Computed values

With HISS+SOC, we obtain for CaZrO3 (Cmcm) a mean atomic volume of 12.5 Å³ per atom. Measurements on CaZrO3 (Pm-3m) find a volume of 12.99 Å³/atom (diffraction). With r2SCAN, we obtain for ordered Ga0.25Al0.75P0.5Sb0.5 (P-4m2) (+1% uniaxial strain along [001]) a mean atomic volume of 24.6 Å³ per atom. Calculations on MoPt intermetallic (P4/mmm) with PBEsol yield a mean atomic volume of 14.9 Å³ per atom. Calculations on molybdenum trisulphide (Imma) (-2% biaxial strain in the (001) plane) with PBEsol yield a mean atomic volume of 18.4 Å³ per atom. With PBEsol, we obtain for V5Zn intermetallic (Cmmm) a mean atomic volume of 13.0 Å³ per atom. With PBEsol, we obtain for lanthanum manganese zinc nitride (La2MnZnN) (P4/mmm) a mean atomic volume of 20.0 Å³ per atom. Calculations on CdZnSi2SbP3 (P1) (at 2 GPa) with r2SCAN yield a mean atomic volume of 21.5 Å³ per atom. With r2SCAN, we obtain for lead cadmium tin selenide (PbCdSn2Se4) (C2/m) a mean atomic volume of 27.0 Å³ per atom.